PBEsol run on ordered Mg0.25Zn0.75O (P3m1, trigonal), +3% uniaxial strain along [0001] (remark: doubtful) finished: static permittivity = 9.0
PBEsol run on BeZnS2 (R3m, rhombohedral), +2% biaxial strain in the (0001) plane finished: static permittivity = 8.6
PBE+D3(BJ) run on CuAlS2 (R-3m) finished: static permittivity = 9.8; vs expt.: CuAlS2 (I-42d): static permittivity 7.78 (average over crystal directions)
PBEsol run on β-Mg3As2 (P-3m1) (remark: doubtful) finished: static permittivity = 23.5
r2SCAN+D3(BJ)-ATM run on brucite-type H2CdO2, -1% uniaxial strain along [0001] finished: static permittivity = 7.6
PBE run on MgZn2S2Se (P3m1, trigonal), +1.5% biaxial strain in the (0001) plane finished: static permittivity = 9.3
r2SCAN run on SnGe2Si3N8 (Pm) finished: static permittivity = 9.6
PBE+D3(BJ) run on HfAsI (P3m1, trigonal) finished: static permittivity = 20.3
r2SCAN run on Na2PtO2 (Immm) finished: static permittivity = 8.1
PBE run on BAlP2 (P-4m2, tetragonal) (remark: doubtful) finished: static permittivity = 11.1
PBEsol run on macedonite (lead titanium oxide), +2.4% biaxial strain in the (001) plane, other dimensions held finished: static permittivity = 124.5; vs expt.: unstrained PbTiO3 (P4mm): static permittivity 190 (298 K)
PBE run on Sc4InAlN6 (C2/m), -1% uniaxial strain along [001] (remark: doubtful) finished: static permittivity = 49.9
PBEsol run on BaCuSeF (P4/nmm, tetragonal) finished: static permittivity = 13.7
PBEsol run on Zn4S3Se (P3m1) finished: static permittivity = 9.3
PBEsol run on ordered AlP0.75As0.25 (Amm2, orthorhombic) finished: static permittivity = 10.8
PBEsol run on Li3NbO8 (I-42m) finished: static permittivity = 11.7
PBE run on NaF2H (R-3m, rhombohedral) finished: static permittivity = 4.7
PBEsol run on Li3AlH6 (R-3), +2% uniaxial strain along [0001] finished: static permittivity = 9.4
PBEsol run on B1 cesium chloride, +1% uniaxial strain along [111], other dimensions held finished: static permittivity = 6.2; vs expt.: unstrained CsCl (CsCl structure, Pm-3m): static permittivity 6.98 (300 K, 500 Hz to 20 MHz)
PBEsol run on Y2HfGeO7 (Cm), -0.8% uniaxial strain along [010] finished: static permittivity = 10.1
PBE run on sodium nitrate (R3m, rhombohedral) finished: static permittivity = 7.8; vs expt.: NaNO3 (R-3c): static permittivity 5.2 (293 K)
PBEsol run on layered lithium cobaltate (remark: doubtful) finished: static permittivity = 16.2
PBEsol run on B1 lithium bromide, +1.8% shear strain between [001] and [110] finished: static permittivity = 12.4; vs expt.: unstrained LiBr (Fm-3m): static permittivity 13.2 (single crystal, 293 K, at 1 kHz)
PBE run on Sc2InAlN4 (Cmmm) (remark: doubtful) finished: static permittivity = 50.9
r2SCAN run on glaserite-type K1.5Na0.5SeO4, -3% uniaxial strain along [1-100] finished: static permittivity = 8.0
PBEsol run on calcium fluoride (Pnnm, orthorhombic) finished: static permittivity = 6.7; vs expt.: CaF2 (fluorite, Fm-3m): static permittivity 6.8 (298 K, colourless)
PBE run on tetragonal SrC2 (I4/mmm) finished: static permittivity = 10.2
PBE+D3(BJ) run on 1T-hafnium disulphide (P-3m1, trigonal), -1% uniaxial strain along [1-100] finished: static permittivity = 30.7; vs expt.: unstrained HfS2 (CdI2 type, P-3m1): static permittivity 23.1 (in the basal plane, 298 K, from oscillator fit to reflectance, infrared reflectance)
PBEsol run on cubic perovskite potassium trifluorozincate, -1% uniaxial strain along [001] finished: static permittivity = 9.5; vs expt.: unstrained KZnF3 (Pm-3m): static permittivity 8.6 (single crystal, infrared reflectivity at room temperature)
PBEsol run on zinc-blende AlP (F-43m), +0.5% biaxial strain in the (110) plane finished: static permittivity = 10.6; vs expt.: unstrained AlP (F-43m): static permittivity 9.8 (300 K)
PBEsol run on cerium(IV) oxide (P42/mnm, tetragonal) finished: static permittivity = 25.2; vs expt.: CeO2 (Fm-3m): static permittivity 21.2
PBEsol run on Na2GeO3 (Cmc21), on the lattice of Na2SiO3 finished: static permittivity = 5.6